Formula, Space group, System, Method, Result, measured
cesium rubidium tin iodide (CsRbSn2I6), "P4/mmm, #123", -, HSE06, calculated band-gap energy 1.0 eV, "Cs0.5Rb0.5SnI3 (alloy, Pnma): band gap = 1.5 eV (film, photoluminescence peak)"
corundum-type Ga2O3, -, "(0001) biaxial strain, ε = +1.5%", PBEsol, average electron effective mass 0.21 m_e, "Ga2O3 (alpha (corundum, rhombohedral), R-3c): electron mass = 0.297 m_e (film, in the basal plane, infrared ellipsometry)"